Computed values

With DFT-LDA, we obtain for the (100) surface plane of potassium nickel arsenide K$_{2}$NiAs$_{2}$ [Cmcm, no. 63] (thickness t = 6.4 Å) an E$_{vac}$ − E$_{CBM}$ of 1.92 eV.
With HSE, we obtain for a sheet of zirconium platinum selenide ZrPtSe$_{4}$ an E$_{vac}$ − E$_{CBM}$ of 4.59 eV.
With GGA-PBE, we obtain for the Cd$_{5}$S$_{4}$Se (11$\bar{2}$0) surface [R3m, no. 160] (thickness t = 6.3 Å) an E$_{vac}$ − E$_{CBM}$ of 4.17 eV.
With r²SCAN+D3(BJ), we obtain for a sheet of Sb$_{2}$Te$_{3}$ an E$_{vac}$ − E$_{CBM}$ of 4.15 eV.
With r²SCAN+rVV10, we obtain for a sheet of BiSbTe$_{3}$ [R3m, no. 160] (1-layer) (remark: doubtful) an E$_{vac}$ − E$_{CBM}$ of 4.16 eV.
Calculations on the SnSi$_{2}$Ge$_{3}$ (010) surface [Imm2, no. 44] (d$_{slab}$ = 18.0 Å, hydrogen termination) with GGA-PBEsol yield an E$_{vac}$ − E$_{CBM}$ of 3.69 eV.
With rVV10, we obtain for the (100) surface of Ga2AlSb3 [Imm2] (4.3 Å film) an E$_{vac}$ − E$_{CBM}$ of 3.97 eV.
Calculations on neutral $\mathrm{V_{S}}$ (next to 2 Bi and 4 Sb) in a sheet of BiSbSTe$_{2}$ (simulation box of 20 atoms) with optB86b-vdW yield an E$_{vac}$ − E$_{CBM}$ of 4.17 eV.
Calculations on $\mathrm{Sb_{Se}}$ (site 2 of 2) in a sheet of Al$_{6}$Te$_{2}$SSe$_{3}$ (1/9 substitution) with PBE+D3 (remark: doubtful) yield an E$_{vac}$ − E$_{CBM}$ of 4.57 eV.
Calculations on the cubic ZnS (110) surface (thickness t = 9.6 Å) with DFT-LDA yield an E$_{vac}$ − E$_{CBM}$ of 4.14 eV. Experiment gives the (110) surface of ZnS (F-43m) an electron affinity of 3.8 eV ((110) face, photoemission ionisation energy minus band gap).
With GGA-PBE, we obtain for the (110) surface of rock-salt ScN [Fm-3m] (16.0 Å film) an E$_{vac}$ − E$_{CBM}$ of 3.22 eV.
With optB88-vdW, we obtain for $\mathrm{Zr_{Hf}}$ in a sheet of SnGeHf$_{2}$O$_{6}$ (1/6 substitution) (remark: doubtful) an E$_{vac}$ − E$_{CBM}$ of 2.75 eV.
With PW91, we obtain for the (11$\bar{2}$0) surface plane of indium aluminum selenide InAlSe$_{3}$ [R3c, no. 161] (thickness t = 13.3 Å) an E$_{vac}$ − E$_{CBM}$ of 5.01 eV.
With r²SCAN+D4, we obtain for the Ga$_{5}$NP$_{3}$As (100) surface [Imm2, no. 44] (thickness t = 3.8 Å) an E$_{vac}$ − E$_{CBM}$ of 4.26 eV.
With GGA-PBE, we obtain for the Na$_{3}$Cl$_{2}$I (10$\bar{1}$0) surface [P$\bar{3}$m1, no. 164] (thickness t = 11.0 Å) an E$_{vac}$ − E$_{CBM}$ of 2.59 eV.
Calculations on the orthorhombic CaH$_{2}$ (010) surface (thickness t = 3.5 Å) with GGA-PBE yield an E$_{vac}$ − E$_{CBM}$ of 1.78 eV.